## YPd₃Au₄ (100) surface (Immm), 9.9 Å thin film
PET-OMAD-S (machine-learned potential) results
surface energy: 1.5 J/m2

## CdI₂ (R3̄m), two-dimensional (2D) nanosheet, 2L
HSE06+D3 results
calculated smallest direct gap: 3.559 eV
measured: CdI2 (P63mc): smallest direct gap 3.8 eV (at an unstated temperature, by optical reflectivity, on a single crystal)

## ScCoAl₅ (P4/mmm), neutral point defect V_Al (12-fold site), 28-atom cell, chemical potentials of the pure elements
r²SCAN results
formation energy: 2.0 eV

## Y₃C (R3̄m)
r²SCAN results
lattice constant a: 3.598 Å
lattice constant c: 27.57 Å
density: 4.492 g/cm³
mean distance to the nearest neighbour: 2.758 Å
shortest distance between two atoms: 2.477 Å

## Ta₄Mo₃ (0001) surface (R3̄m), 6.5 Å thin film
r²SCAN results
mean distance to the nearest neighbour: 2.662 Å
distance between the film's outermost nuclei: 5.099 Å
shortest distance between two atoms: 2.550 Å

## Sr₃PtPd₈ (C2/m), neutral point defect Pt_Pd (6-fold site), 36-atom cell, chemical potentials of the pure elements
r²SCAN results
formation energy: -0.1 eV

## LaNbSi₃ (P6₃/mmc)
PET-MAD-S 1.6 (machine-learned potential) results
shear modulus (Hill average): 73.58 GPa
Young's modulus (Hill average): 179.7 GPa
elastic constant C11: 226.4 GPa
elastic constant C12: 65.98 GPa
elastic constant C13: 46.09 GPa
elastic constant C33: 201.8 GPa

## AgIBr₂ (C2/m)
PBEsol results
bulk modulus: 23 GPa